{"formula": "ordered W₀.₇₅Mo₀.₂₅Te₂", "sg": "P6̄m2", "case": "+3% biaxial strain parallel to (0001), zero out-of-plane strain", "xc": "rev-vdW-DF2", "mean electron effective mass [m_e]": 0.74}
{"formula": "Au₂AlGaSe₂Te₂", "case": "free-standing 2D crystal", "xc": "PBEsol", "hole mass (harmonic mean over directions) [m_e]": 0.318}
{"formula": "moissanite-6H (SiC)", "case": "+1.5% biaxial strain parallel to (0001), zero out-of-plane strain", "xc": "GFN1-xTB (tight binding)", "theoretical band gap [eV]": 2.27, "experimental value": "unstrained SiC (6H, P63mc): band gap = 3.02 eV"}
{"formula": "NbV", "sg": "Cmmm", "case": "+1.5% shear strain between [100] and [001]", "xc": "r²SCAN", "density of states within about 0.2 eV of the Fermi level [states/eV per atom]": 1.510, "mean Fermi velocity [10⁵ m/s]": 4.163, "energy relative to the unstrained cell [meV/atom]": 0.046, "shear stress [GPa]": 0.039}
{"formula": "scandium aluminum nitride (Sc₄Al₃N₇)", "sg": "Immm", "xc": "MACE-MPA-0 (machine-learned potential)", "lowest optical phonon at the zone centre (negative if imaginary) [cm⁻¹]": -93.54}
{"formula": "SbTaP₂I₂", "sg": "P6̄m2", "case": "at 1 GPa", "xc": "PBE+D3(BJ)", "lattice constant a [Å]": 3.801, "lattice constant c [Å]": 12.38, "density [g/cm³]": 6.630, "mean distance to the nearest neighbour [Å]": 2.767, "shortest distance from Ta to its first shell of neighbours [Å]": 2.481, "longest distance from Ta to its first shell of neighbours [Å]": 2.481}
{"formula": "monoclinic HfO2", "sg": "P21/c", "case": "+2% biaxial strain in the (001) plane, other dimensions held", "xc": "PET-OMat-S (machine-learned potential)", "energy relative to the unstrained cell [meV/atom]": 14.47, "mean in-plane stress, positive in tension [GPa]": 9.396}
{"formula": "CsRbMnHgF₆", "sg": "I4̄m2", "xc": "PBEsol", "lattice constant a [Å]": 6.522, "lattice constant c [Å]": 9.243, "density [g/cm³]": 4.966, "mean distance to the nearest neighbour [Å]": 2.217}
{"formula": "ordered Sc₀.₅In₀.₅N", "sg": "R3̄m", "xc": "PBEsol", "theoretical band gap [eV]": 1.81}
{"formula": "MnCo2NiAl4", "sg": "Cmmm", "case": "Cmmm order with 71% unlike pairs", "xc": "revPBE", "remark": "doubtful: it includes the strain energy of another functional's geometry", "energy relative to the Pmmm order [meV/atom]": 9.711}
{"formula": "GeMn₂O₄", "sg": "Fd3̄m", "xc": "PBEsol", "remark": "not the ground state; doubtful", "density of states within about 0.4 eV of the Fermi level [states/eV per atom]": 0.193, "spin polarisation near the Fermi level [%]": 55.55}
{"formula": "scandium bismuth titanium oxide (ScBi₂TiO₆)", "sg": "R3", "xc": "PET-OMat-S (machine-learned potential)", "remark": "without LO-TO splitting", "highest zone-center phonon frequency [cm-1]": 623}
{"formula": "Ge₂BiSb₃Te₈", "sg": "Cm", "xc": "PET-OMat-S (machine-learned potential)", "formation energy [eV/atom]": 0.01}
{"formula": "Hf2MoSnS8", "case": "sheet", "xc": "PBEsol", "mean distance to the nearest neighbour [Å]": 2.481, "height between the outermost atoms [Å]": 3.135, "lattice constant a [Å]": 3.486, "lattice constant b [Å]": 12.26, "mean distance from the Mo site to its 6 nearest neighbours [Å]": 2.447}
{"formula": "InAl2GaPAs3", "sg": "Pm", "case": "+1.5% biaxial strain in the (001) plane", "xc": "PBEsol", "mean electron effective mass [m_e]": 0.08}
{"formula": "CoPd", "sg": "P-6m2", "case": "on the lattice of CoCu", "xc": "LAK", "density of states within about 0.2 eV of the Fermi level [states/eV per atom]": 0.741, "mean Fermi velocity [10⁵ m/s]": 4.385, "spin polarisation near the Fermi level [%]": -70.29, "largest spin moment on one atom [μB]": 2.030, "experimental value": "unstrained CoPd (alloy, Fm-3m): ordered moment = 2 μB (for Co, neutron diffuse scattering)"}